Computed values

compound, space group, case, method, remark, result, experiment
Co2PtNi, Amm2, -1.5% biaxial strain in the (100) plane, DFT (r2SCAN), -, magnetic moment per atom 1.26 μ_B/atom, -
TiPt2, I41/amd, -, MACE-MPA-0 (machine-learned potential), -, second-order elastic constant C44 105.2 GPa; Poisson's ratio (Voigt–Reuss–Hill average) 0.322; polycrystalline P-wave velocity 4.763 km s⁻¹; isotropic aggregate VS 2.442 km s⁻¹; Debye temperature ΘD from the average sound velocity 326.9 K, -
CoAg3C6N6, P-31m, -, DFT-PBEsol, doubtful: two programs disagree under PBEsol, average volume per atom 17.4 Å³ per atom, -
NiCu4, P42/m, at 12 GPa, MS1, -, "near-Fermi-level density of states (DOS, window half-width ≈ 0.4 eV) 0.471 states/eV per atom", -
Cl6HfKRb, "I-4, #82", -, HLE16, -, computed energy gap 4.26 eV, -
Co5Pt4, "I4/mmm, #139", -, PET-OMat-S (machine-learned potential), -, bulk elastic modulus 150 GPa, -
D022 Pd3Ta, -, -, r2SCAN+SOC, -, "near-Fermi-level density of states (DOS, window half-width ≈ 0.2 eV) 0.335 states/eV per atom; average band velocity magnitude at EF 5.545 10⁵ m/s", -
α-CuGaO2, -, "+3.38% shear, axes [1-100] and [0001]", evGW0@PBEsol, -, computed min. direct gap 3.376 eV, "unstrained CuGaO2 (Pna21): band gap 1.47 eV (powder, diffuse reflectance absorption edge)"
Ti2MnPt2CoAl2, P-4m2, -, N12, -, average volume per atom 13.5 Å³ per atom, -
Mg2O4SnZn, "P2/m, #10", pressure: 8 GPa, DFT (LDA), -, computed min. direct gap 1.177 eV, -
Cs4IrS4, "C2/m, #12", "uniaxial [100] strain of +3%, laterally clamped", r2SCAN+D3(BJ), not the ground state, largest atomic spin magnetic moment 1.381 μB; E_strained − E_unstrained 3.286 meV atom⁻¹; stress along the uniaxial loading direction (positive for tension) 0.970 GPa, -
Au2F12Mg, "P-4m2, #115", -, rev-vdW-DF2, -, computed energy gap 1.34 eV, -
Cr2NbO8Ti, "C222, #21", pressure: 6 GPa, DFT (r2SCAN), -, maximum first-shell bond length around oxygen 1.996 angstrom; volumetric strain -2.974 %, -
AgAsAuMnTe4, "I-4, #82", -, hybrid DFT (HSE06), -, computed energy gap 0.00 eV, -
N2Se2Sr5, "C2/m, #12", -1.5% (001) biaxial strain, hybrid DFT (HSE06), -, average volume per atom 26.0 Å³ per atom, -
BiK2Li, "Cmcm, #63", -, hybrid DFT (HSE06), -, computed energy gap 0.81 eV, -
CoHg4Y5, "P4/mmm, #123", -, DFT-PBEsol, -, "near-Fermi-level density of states (DOS, window half-width ≈ 0.2 eV) 0.919 states/eV per atom; spin polarization near EF -2.01 %; largest atomic spin magnetic moment 0.984 μB", -
AgN4NaTa2, "P1, #1", pressure: 2 GPa, DFT (r2SCAN), -, maximum first-shell bond length around sodium 2.401 angstrom; volumetric strain -1.984 %, -
MnNiO7V2, "C2, #5", -1.5% strain applied along the [001] axis, hybrid DFT (HSE06), not the ground state; doubtful: it relaxed to a cell whose proportions differ from the given one's by over 8%, average volume per atom 12.3 Å³ per atom, -
CaGa3Zn, "I-4m2, #119", -, DFT (LDA), -, "near-Fermi-level density of states (DOS, window half-width ≈ 0.2 eV) 0.191 states/eV per atom", -
Kr, "Fm-3m, #225", pressure: 2 GPa, HISS, -, computed min. direct gap 9.486 eV, "Kr (solid, Fm-3m) at ambient pressure: band gap 11.6 eV (single crystal)"
PPbTe2Y4, "Imma, #74", -, DFT-PBEsol, -, bulk elastic modulus 69 GPa, -
Ag3SSe3Ta, "R3m, #160", -, DFT (r2SCAN), -, average volume per atom 29.6 Å³ per atom, -
X2 phase O5SiY2, -, +1% (001) biaxial strain, DFT-PBEsol, -, computed min. direct gap 4.768 eV, unstrained O5SiY2 (C2/c): optical gap 6.69 eV (8 K)